DFT results

Formula	Space group	Case	Method	Remark	Result	experimental value
Ti2N2O	I4/mmm	-	PBEsol	without LO-TO splitting	maximum zone-center phonon frequency (no LO-TO splitting) 773 1/cm	-
CaRbSbI6	P312	-	r2SCAN	-	conduction-band effective mass 1.15 m₀	-
InSb3STe2Se3	Cm	-	PET-OMAD-S+D3(BJ) (machine-learned potential)	-	volume 26 Å³/atom	-
ZnCa4Se5	I-4m2	-	r2SCAN	-	conduction-band effective mass 0.31 m₀	-
Ba3O2Te	P-3m1	-	r2SCAN	without LO-TO splitting	maximum zone-center phonon frequency (no LO-TO splitting) 334 1/cm	-
Lu3InGaN5	Imm2	-	HSE06	-	frequency of the highest optical mode at Γ in the computed cell 633.7 1/cm	-
ZnCd3O4	P-43m	+1% biaxial (110) strain at constant perpendicular cell length	HSE06	-	theoretical direct band gap 1.201 eV; strain energy per atom 2.351 meV per atom; mean in-plane stress σ_∥ (positive = tensile) 2.442 GPa	unstrained ZnCd3O4 (alloy, Fm-3m): optical gap 2.8 eV
TlAgSTe	I2_12_12_1	-	HSE06	-	theoretical direct band gap 0.245 eV	-
GaMn	P2_13	-	SOGGA	-	N(E) within ~0.2 eV of E_F 0.883 states/eV per atom; DOS spin polarization near E_F -24.99 %; largest local spin magnetic moment μ_spin 2.096 μ_B	-
Hf3TaS6Se2	C2/m	-	rVV10	-	N(E) within ~0.4 eV of E_F 0.358 states/eV per atom	-
hexagonal ZnTe	P6_3mc	+2.4% biaxial (0001) strain at constant perpendicular cell length	Stillinger-Weber (force field)	-	strain energy per atom 12.22 meV per atom; mean in-plane stress σ_∥ (positive = tensile) 2.849 GPa	-
Sr4SeS3	Cmmm	-	PBEsol	-	direction-averaged optical dielectric constant 4.991; long-wavelength index of refraction (isotropic average) 2.234	-
AuBa2N	R3m	-	PET-MAD-S 1.6 (machine-learned potential)	-	c11 39.20 GPa; c12 43.59 GPa; c13 29.41 GPa; c33 76.94 GPa; c44 16.42 GPa	-
rock-salt TlBr	Fm-3m	-	PBEsol	-	static ε_r 19	TlBr (Pm-3m): static permittivity 30.4 (290 K)
NbW2CN2	Imm2	-	N12	-	volume 11 Å³/atom	-
PtNi5B6	Cm	-	LDA	doubtful: it includes the strain energy of another functional's geometry	formation energy per atom -0.1 eV per atom	-